Computed values

Crystal  Symmetry  System  Theory  Remark  Result  experimental value
triclinic Al4B2P5N  P1  -  PET-MAD-S 1.6 (machine-learned potential)  -  volume 15.5 Å³ per atom  -
orthorhombic Ge5Si  Imm2  (010) surface, H-terminated 6.1 Å slab  optB88-vdW  doubtful: it includes the strain energy of another functional's geometry  surface energy relative to the bulk and H2 molecules 0.364 J/m²  -
wurtzite HgTe  P63mc  (10-10) surface, 16.0 Å film  DFT (r2SCAN)  doubtful: it includes the strain energy of another functional's geometry  surface energy 0.12 J/m²  -
monoclinic HfSnS2Te2  Pm  sheet, 1 monolayer  DFT-PBEsol  -  density of states within about 0.2 eV of the Fermi level 0.237 states/eV per atom  -
HfSSe  P-3m1  -  r2SCAN+D3(BJ)  -  lattice constant a 3.686 Å; lattice constant c 12.06 Å  a = 3.682 Å (CdI2 type)
orthorhombic PdAu2  Cmcm  (001) surface, thickness t = 6.2 Å  DFT (LDA)  -  work function 5.57 eV  -
triclinic SnSiGe2O8  P-1  -  PBEsol0  doubtful: it includes the strain energy of another functional's geometry  energy of mixing from SnGeO4 and SiGeO4 in the P21/c structure -11.21 meV/atom  -
tetragonal ThCu2Si2  I4/mmm  neutral interstitial Cu (Cu_i), relative to the pure elements, supercell of 25 atoms  MACE-MPA-0 (machine-learned potential)  -  defect formation energy 3.36 eV  -
epsilon-Au3In  -  (100) surface, thickness t = 4.7 Å  revPBE+D3  doubtful: it includes the strain energy of another functional's geometry  surface energy 1.47 J/m²  -
full-Heusler Co2FeAl  -  -  DFT-PBEsol  -  net moment 1.23 μB per atom  saturation moment per atom = 1.32 μB (L2_1, 4 K)
monoclinic PbSi4Ge5  Cm  neutral antisite Pb on the Si sublattice (Pb_Si) (site 4 of 4), relative to the pure elements, supercell of 30 atoms  DFT (LDA)  doubtful: it includes the strain energy of another functional's geometry  defect formation energy 0.30 eV  -
TaTiRu2  Pmma  (100) surface, 6.6 Å film  DFT (LDA)  doubtful: it includes the strain energy of another functional's geometry  surface energy 2.67 J/m²  -
1T-HfSe2  P-3m1  sheet, layer count 3  DFT (r2SCAN)  -  ionization potential 5.79 eV  -
orthorhombic CdHgMgZnSe4  Aem2  -  DFT (LDA)  -  mean electron mass 0.06 electron masses  -
rhombohedral Mo2N  R-3m  (10-11) surface, thickness t = 12.2 Å  DFT (LDA)  -  work function 4.26 eV  Mo2N (phase not stated): work function = 5.33 eV
monoclinic LiAsSe2  C2/m  (110) surface, thickness t = 21.6 Å  DFT (r2SCAN)  doubtful: the cells may differ in a second way, such as a distortion that only some of them made, so their differences needn't come from the stated change  computed smallest direct gap 0.999 eV  bulk LiAsSe2 (Cc): band gap = 1.11 eV (powder)
TaNbP2  Imm2  (010) surface, 8.4 Å film  PET-MAD-S 1.6 (machine-learned potential)  -  surface energy 2.82 J/m²  -
L12 Ni3Fe  Pm-3m  Zn substituting for Fe, 25% Zn  DFT-PBE  -  density of states within about 0.4 eV of the Fermi level 0.828 states/eV per atom; spin polarisation near the Fermi level -49.44 %; net spin moment of the cell 15.07 μB; largest spin moment on one atom 2.902 μB  -
rhombohedral NaLaO2  R-3m  -  MACE-MPA-0 (machine-learned potential)  -  energy of formation -2.78 eV per atom  -
BP  -  (110) film, approx. thickness 10 Å, Sb instead of the outermost P  DFT (r2SCAN)  -  work function 4.03 eV  -
2H-MoTe2  -  sheet, layer count 2  HSE06@PBE  -  computed band gap 1.37 eV  MoTe2 (P63/mmc): optical gap = 1.1 eV (monolayer, direct)
YHg  Pm-3m  (110) surface, 10.4 Å film  DFT (r2SCAN)  doubtful  density of states within about 0.2 eV of the Fermi level 0.996 states/eV per atom  -
NiCu  C2/m  (100) surface, 8.1 Å film  MEAM (force field)  -  surface energy 1.33 J/m²  -
ZnSiCS  -  (11-20) film, ca. 8 Å thick, in the ordered crystal's own setting  HSE06@PBE  -  ionization potential 5.37 eV  -
monoclinic HfVO4  P2_1/c  (001) surface, thickness t = 5.1 Å  DFT (r2SCAN)  -  electron affinity 4.09 eV  -
trigonal VZrCN  P3m1  P at the N position (P_N), 11.1% P substitution  AM05  -  density of states within about 0.4 eV of the Fermi level 0.647 states/eV per atom; net spin moment of the cell 0.003 μB; largest spin moment on one atom 0.001 μB  -
GaAl2N3  P3m1  -  DFT-PBEsol  -  computed widest gap near the Fermi level 2.992 eV; computed gap between filled and empty levels 2.992 eV  GaAl2N3 (alloy, P63mc): band gap = 4.87 eV (film, optical transmittance and reflectance)
tetragonal HfTiN2  P4/mmm  (110) surface, thickness t = 8.8 Å  PET-MAD-S 1.6 (machine-learned potential)  -  surface energy 1.33 J/m²  -
hexagonal MoSi2  -  In at the Si position (In_Si), on 1 of 18 sublattice sites  DFT (r2SCAN)  -  substitution energy 1.95 eV  -
monoclinic In3Ga2AlP6  Cm  -  DFT (r2SCAN)  -  computed widest gap near the Fermi level 1.339 eV; computed gap between filled and empty levels 1.339 eV  -
monoclinic YCI  C2/m  -  SevenNet-0 (machine-learned potential)  doubtful: it includes the strain energy of another functional's geometry  energy of formation -0.98 eV per atom  -
Cs2AgBiI4Br2  I4/mmm  -  PBE+D3(BJ)  -  computed band gap 0.92 eV  -